DFT results

crystal	space group	case	method	remark	result	experiment
HfZrN2O	I4mm	-	DFT-r2SCAN	-	elastic constant C33 282.4 GPa; elastic constant C44 20.09 GPa; ν (Hill average) 0.380; longitudinal wave speed c_L in a polycrystal 6.110 km s⁻¹; polycrystalline shear wave velocity 2.687 km s⁻¹; Θ_D (elastic) 348.0 K	-
SrCu5	F-43m	-	optB88-vdW	without LO-TO splitting	highest phonon wavenumber at q = 0 (without LO–TO splitting) 245 1/cm	-
Zr2AgAl3	R-3m	-	DFT-PBEsol	-	electron-phonon resistivity at 300 K 46.4 micro-ohm cm	-
LaAuIn5	P4/mmm	-	SevenNet-l3i5 (machine-learned potential)	-	formation energy from the elements -0.38 eV/atom	-
V2Mn3Al	Cmmm	[100] axis strained uniaxially by +0.8%	DFT-PBEsol	doubtful	electronic density of states near the Fermi level (within about 0.2 eV) 0.620 states/eV per atom; degree of spin polarisation around E_F -73.01 %; largest local spin magnetic moment μ_spin 1.014 Bohr magnetons; strain energy per atom 0.752 meV per atom; longitudinal stress in uniaxial tension (+) or compression (−) 2.489 GPa	-
SiH3I	Cmc2_1	at 4 gigapascals	HSE06+D3	-	atomic volume 15.4 Å^3/atom	SiH3I (P21/c) at ambient pressure: volume = 19.59 Å³/atom (diffraction)
SnHgS2	P3m1	-	DFT-HSE06	doubtful: it relaxed to a cell whose proportions differ from the given one's by over 8%	atomic volume 30.5 Å^3/atom	-
ordered AuAlSe0.5S1.5	P1	-	DFT-r2SCAN	-	formation energy from the elements -0.78 eV/atom	-
Rb2MoOBr5	I4mm	on the lattice of Cs2MoOBr5	DFT-HSE06	-	average nearest-neighbour interatomic distance 2.669 Å; average nearest-neighbor distance at the 12-coordinate Rb site 3.882 Å	-
NbZrN	P4/nmm	-	vdW-DF3-opt2	-	atomic volume 14.7 Å^3/atom	-
Mg3RhCu2	P4/mmm	-	DFT-PBEsol	-	elastic constant C33 106.8 GPa; elastic constant C44 67.76 GPa; unscreened plasma energy averaged over polarisation directions 6.369 eV; Drude plasma frequency for light polarized in the basal plane 6.169 eV; Drude ħω_p (c-axis component) 6.751 eV; direction-averaged ρλ 10.63 10⁻¹⁶ Ω m²	-
NbNiSi	P63mc	-	DFT-HSE06	-	compression modulus 195 GPa	-